DFT results

Within mBEEF, the Pt-Mg-Ga compound Pt2MgGa [P4/mmm, no. 123] (on the lattice of Pt2AgGa) (remark: doubtful) is found to have a mean Fermi velocity of 9.769 10⁵ m/s.

Within PBEsol, HgZn2Te3 (mercury zinc telluride) [Imm2, no. 44] is found to have a formation energy of -0.31 eV per atom.

SrZrO2Te [P4mm] was studied in PBEsol, where its lowest optical phonon at the zone centre (negative if imaginary) equals 89.55 cm⁻¹, its mean electronic relative permittivity equals 6.151, its lattice thermal conductivity along the c axis at 300 K equals 4.261 W/(m K) and its long-wavelength refractive index (mean over directions) equals 2.480.

Within HSE06, the Mg-Sc-Pt-Ga compound MgScPt2Ga2 [P-3m1, no. 164] is found to have a calculated band gap of 0.00 eV.

Within r2SCAN, CdHgZn5Se7 [R3m] is found to have a volume of 24.5 Å³ per atom.

Within vdW-DF-C09, Ti4Mo [I4/m] is found to have a density of states within about 0.2 eV of the Fermi level of 1.567 states/eV per atom.

Sr2RuBO6 [Fm-3m] was studied in r2SCAN (remark: not the ground state), where its volume equals 10.4 Å³ per atom.

Within HSE06, Na2ZnSnSeS3 [Cm] (remark: doubtful: it includes the strain energy of another functional's geometry) is found to have an energy of mixing from Na2ZnSnS4 and Na2ZnSnSe4 in the I-42m structure of 2.672 meV/atom.

aluminum nitride (AlN) [R3m, no. 160] (+0.8% uniaxial strain along [0001]) was studied in PBEsol (remark: without LO-TO splitting), where its highest zone-center phonon frequency equals 837 cm⁻¹. In the lab, AlN (F-43m) shows a highest zone-centre phonon of 646 cm⁻¹ (film, infrared spectroscopic ellipsometry).

In2AlGaS2Se2 [Pm] was studied in SCAN+rVV10, where its mean electron effective mass equals 0.20 electron masses.

ordered W0.5Mo0.5Pt2 [P4/mmm, no. 123] (+1.6% uniaxial strain along [001]) was studied in optB88-vdW (remark: doubtful), where its energy relative to the unstrained cell equals 3.421 meV/atom.

In5P2As3 [C2] was studied in r2SCAN, where its formation energy equals -0.38 eV per atom.

the Cu-Ag compound Cu2Ag3 [C2/m, no. 12] was studied in PBEsol, where its volume equals 14.6 Å³ per atom.

CoNiB2 (cobalt nickel boride) [Amm2, no. 38] was studied in BEEF-vdW, where its formation energy equals -0.28 eV per atom.

Pt2CuGa [P4/mmm] was studied in r2SCAN+rVV10, where its density of states within about 0.2 eV of the Fermi level equals 0.192 states/eV per atom and its mean Fermi velocity equals 5.511 10⁵ m/s.

Within PBEsol, the Mg-Rh-Al compound MgRh2Al [P4/mmm, no. 123] is found to have a resistivity at 300 K of 3.1 μΩ cm.

Cu2GaAlO4 (copper gallium aluminum oxide) [P-6m2, no. 187] was studied in PBEsol (remark: doubtful), where its lattice thermal conductivity across the c axis at 300 K equals 26.25 W/(m K).

Mg3AlGaS6 [R3m] was studied in MACE-MPA-0 (machine-learned potential), where its volume equals 21.6 Å³ per atom.

Within r2SCAN+SOC, the Ca-Hf-Cu-Al compound CaHfCu4Al2 [P-6m2, no. 187] is found to have a volume of 16.5 Å³ per atom.

Within PBEsol, YAlN2 [P3m1] is found to have a bulk modulus of 138 GPa.

Within PBEsol, Si2SnGe [Cc] (-1% uniaxial strain along [001]) is found to have an energy relative to the unstrained cell of 0.890 meV/atom and a uniaxial stress, positive in tension of -1.196 GPa.

Within PET-OMat-S (machine-learned potential), WCdInF6 (tungsten cadmium indium fluoride) [P312, no. 149] (remark: doubtful: it relaxed to a cell whose proportions differ from the given one's by over 8%) is found to have an elastic constant C11 of -10.55 GPa, an elastic constant C12 of 41.42 GPa, an elastic constant C13 of 4.82 GPa, an elastic constant C33 of 11.78 GPa and an elastic constant C44 of -2.92 GPa.

Within LDA, Al1 As1 P1 Y1 [P3m1, no. 156] (remark: doubtful) is found to have a mean electron effective mass of 0.15 electron masses.

Fr3HF2 [P-3m1] was studied in HISS, where its calculated band gap equals 3.96 eV.

Within AM05, the Pt-Sn-Pb compound Pt6SnPb5 [R32, no. 155] is found to have a calculated band gap of 0.00 eV.

the Eu-Ag-Al compound Eu2Ag2Al [Immm, no. 71] was studied in HISS, where its net magnetic moment equals 2.88 μB per atom.

Au1 Cl2 Cu1 S4 [C2, no. 5] was studied in PBEsol+DMFT, where its largest lasting moment of a d shell in the paramagnet equals 0.007 μB and its largest instantaneous moment of a d shell equals 0.455 μB.

Within AM05, the Sc-In-Ga-Al compound ScInGaAl [Pmmm, no. 47] is found to have a formation energy of -0.42 eV per atom.

Y3C2 (yttrium carbide) [P-3m1, no. 164] was studied in MACE-MPA-0 (machine-learned potential), where its formation energy equals -0.33 eV per atom.

Cu2 O1 Se1 [Cc, no. 9] was studied in PBEsol+DMFT, where its largest lasting moment of a d shell in the paramagnet equals 0.013 μB, its largest instantaneous moment of a d shell equals 0.409 μB and its mass enhancement of the quasiparticles equals 1.007.

tantalum diantimonide (TaSb2) [I4/mmm, no. 139] was studied in PBEsol, where its density of states within about 0.2 eV of the Fermi level equals 0.514 states/eV per atom, its Drude plasma energy (mean over directions) equals 6.713 eV, its Drude plasma energy (in the basal plane) equals 6.851 eV, its Drude plasma energy (along c) equals 6.430 eV, its resistivity times mean free path, ρλ (mean over directions) equals 9.795 10⁻¹⁶ Ω m² and its resistivity times mean free path, ρλ (in the basal plane) equals 9.288 10⁻¹⁶ Ω m².

Within HSE12, yttrium(III) selenide (Y2Se3) [P-3m1, no. 164] is found to have a volume of 26.8 Å³ per atom.